Crystal	Symmetry	System	Functional	Remark	Calculated smallest direct gap [eV]	lab value
C5SnN8	I-4	P = 3 GPa	PBE0@PBE	-	2.983	-
SrBi2O4	-	sheet, +0.75% biaxial strain in its plane	HSE06@PBE	-	4.243	-
Y6ScInN8	C2/m	-	DFT-LDA	-	0.667	-
GeSi2O6	C2	+2% uniaxial strain along [001]	HSE06@PBE	-	6.821	-
Ba3ZrHf2O9	P-3m1	-	HSE06@PBE	-	5.425	-
ordered AlP0.75As0.25	R3m	+6.75% shear, axes [1-100] and [0001]	PBE+D3(BJ)	-	1.901	-
PbMgFeH6	F-43m	P = 8 GPa	r2SCAN meta-GGA	-	0.904	-
B1 NaF	-	+1.5% shear, axes [001] and [110]	PBE+D3	-	6.274	unstrained NaF (Fm-3m): band gap = 11.9 eV
ZnAl2O4 spinel	Fd-3m	(001) in-plane biaxial strain of -1.2%	HSE06@PBE	-	6.090	-
ZrNBr	-	isolated sheet, biaxial strain ε∥ = -2%	r2SCAN+rVV10	-	2.456	-
cinnabar HgTe	-	-	GGA-PBE	-	0.787	HgTe (F-43m): band gap = 0.0 eV (300 K)
Au2O3	Fdd2	under uniaxial strain of +1.6% in the [001] direction	AM05	-	0.997	-
ZnPbSSe	P3m1	-	TPSS	-	1.571	-
cubic TiS2	Fd-3m	P = 6 GPa	GFN1-xTB (tight binding)	doubtful: the gap is so narrow that the bands may be crossed or inverted	0.016	-
CdAs2	I4_122	-	HSE06@PBE	-	1.443	-
CsCu2Br3	Cmcm	under uniaxial strain of -0.5% in the [010] direction	GLLB-SC	-	3.669	unstrained CsCu2Br3 (Cmcm): optical gap = 3.89 eV (powder, photoluminescence excitation peak at room temperature)
Pb3ZrTi2O9	Cm	+0.5% biaxial strain in the (001) plane	WC	-	2.520	-
ordered Ge0.5Si0.5N	P3m1	-	HSE06 hybrid DFT	-	2.128	-
Cu3TeS3Cl	R3m	-	r2SCAN meta-GGA	-	1.080	-
CdHg2Te3	C2	+0.75% uniaxial strain along [100]	HSE06@PBE	-	1.010	-
calcite-type GaBO3	R-3c	-	GW (G0W0@PBE)	-	6.070	-
alpha-quartz SiO2	P3_121	(0001) in-plane biaxial strain of +2.4%	GW (G0W0@PBEsol)	-	9.121	unstrained SiO2 (P42/mnm): optical gap = 8.75 eV (single crystal, 290 K, optical absorption threshold)
ordered MoS0.25Se1.75	Pm	(001) in-plane biaxial strain of -0.75%	rev-vdW-DF2	-	1.054	-
ordered AlP0.25As0.75	Pm	-	GW (G0W0@PBEsol)	-	2.343	-
NaAgB2S4	I422	-	GGA-PBEsol	-	1.868	-
ordered Ga0.2Al0.8As	Cm	-	HSE06@PBE	-	2.404	-
MoSeTe	P6_3mc	P = 4 GPa	HSE06@PBE	-	1.758	-
rutile TiO2	P4_2/mnm	+1.5% biaxial strain in (001), no Poisson relaxation	GGA-PBE	-	1.813	unstrained TiO2 (rutile, P42/mnm): smallest direct gap = 3.2 eV
ordered Ga0.75Al0.25N	P3m1	(0001) in-plane biaxial strain of +2%	HSE06@PBE	-	3.386	Ga0.75Al0.25N (alloy, P63mc): band gap = 3.95 eV (film, 106 nm, 300 K, spectroscopic ellipsometry)
HfZrTi2O8	Pm	under uniaxial strain of +2% in the [001] direction	RPBE	-	3.452	-
GaBNP	P-6m2	-	r2SCAN+D4	-	0.405	-
cubic GaP	-	with the lattice vectors of AlP	GGA-PBEsol	-	1.658	unstrained GaP (zincblende, F-43m): smallest direct gap = 2.78 eV (300 K, at zone centre)